DFT results

GFN1-xTB (tight binding) run on wurtzite AlAs, uniaxial strain ε = -1% along [0001] finished: V/N = 21.6 Å^3/atom [lab value: unstrained AlAs (F-43m): volume 22.67 Å³/atom (diffraction)]